crystal  symmetry  system  method  result  measured
MgAg2  Cmcm  -  DFT-PBE  volumetric mass density 7.300 g/cc; mean NN distance 2.862 Å; cell length a 9.028 Å; b 4.982 Å; c-axis lattice parameter 4.856 Å; minimum pair distance r_min around Ag sites 2.862 Å  -
Mg4SSe3  P-6m2  -  DFT-r2SCAN  volumetric mass density 3.202 g/cc; mean NN distance 2.572 Å; cell length a 4.454 Å; c-axis lattice parameter 11.05 Å; ⟨d⟩ from the Mg site to its 5 NNs 2.649 Å  -
BaCuH3  Pm-3m  -  DFT-PBEsol  volumetric mass density 5.843 g/cc; mean NN distance 2.095 Å; cell length a 3.870 Å; ⟨d⟩ from the Cu site to its 6 NNs 1.935 Å  -
Cu3Au-type La3In  Pm-3m  -  DFT-PBEsol  volumetric mass density 7.214 g/cc; mean NN distance 3.510 Å; cell length a 4.964 Å; ⟨d⟩ from the In site to its 12 NNs 3.510 Å  a = 5.07 Å (L1_2)
Heusler Cu2InSc  Fm-3m  -  DFT-PBE  volumetric mass density 7.171 g/cc; mean NN distance 2.784 Å; cell length a 6.429 Å; ⟨d⟩ from the Cu site to its 8 NNs 2.784 Å  a = 6.362 Å (diffraction)
C4Nb3Ta  Pmm2  -  DFT-PBEsol  volumetric mass density 9.364 g/cc; mean NN distance 2.210 Å; cell length a 3.120 Å; b 10.67 Å; c-axis lattice parameter 5.408 Å; ⟨d⟩ from the C site to its 6 NNs 2.244 Å  -
Cl8TiZr  P2  -  PBE+D3(BJ)  volumetric mass density 2.680 g/cc; mean NN distance 2.326 Å; cell length a 6.061 Å; b 7.317 Å; c-axis lattice parameter 6.207 Å; β angle of the conventional unit cell 107.9 deg  -
NbSeTe  P6_3mc  -  r²SCAN+rVV10  volumetric mass density 6.627 g/cc; mean NN distance 2.668 Å; cell length a 3.578 Å; c-axis lattice parameter 13.54 Å; ⟨d⟩ from the Nb site to its 6 NNs 2.703 Å  -
O6Si2Zr  C222  -  DFT-PBE  volumetric mass density 2.574 g/cc; mean NN distance 1.667 Å; cell length a 5.211 Å; b 9.974 Å; c-axis lattice parameter 6.042 Å; ⟨d⟩ from the Zr site to its 4 NNs 1.960 Å  -
AlC2CdNb4  P-6m2  -  DFT-PBE  volumetric mass density 7.236 g/cc; mean NN distance 2.377 Å; cell length a 3.155 Å; c-axis lattice parameter 14.25 Å; ⟨d⟩ from the Nb site to its 3 NNs 2.179 Å  -
alpha-I3InO9  -  -  DFT-PBEsol  volumetric mass density 5.207 g/cc; mean NN distance 1.855 Å; cell length a 9.536 Å; ⟨d⟩ from the In site to its 6 NNs 2.155 Å  a = 9.541, c = 5.266 Å (293 K, diffraction)
c-HfO2  -  -  DFT-PBEsol  volumetric mass density 10.88 g/cc  density = 10.43 g/cm³ (cubic)
Ge3HfO8  Amm2  -  DFT-PBEsol  volumetric mass density 7.003 g/cc; mean NN distance 1.851 Å; cell length a 3.632 Å; b 6.112 Å; c-axis lattice parameter 11.20 Å; ⟨d⟩ from the Ge site to its 4 NNs 1.866 Å  -
HfTiGe2  Cmmm  -  DFT-PBEsol  volumetric mass density 9.126 g/cc; mean NN distance 2.633 Å; cell length a 3.798 Å; b 4.763 Å; c-axis lattice parameter 7.477 Å; ⟨d⟩ from the Ge site to its 12 NNs 2.913 Å  -
Pb4SnTe5  I4/mmm  -  DFT-PBEsol  volumetric mass density 7.978 g/cc; mean NN distance 3.189 Å; cell length a 4.537 Å; c-axis lattice parameter 32.07 Å; ⟨d⟩ from the Te site to its 6 NNs 3.208 Å  -
K4SnS4  P-43m  +1.5% biaxial strain in the (001) plane  DFT-PBE  volumetric mass density 2.305 g/cc; mean NN distance 2.800 Å; minimum first-shell coordination distance d_min of Sn 2.436 Å; longest Sn bond length in the first coordination shell 2.436 Å; lattice strain Δd/d0 of the (001) planes -0.931 %  -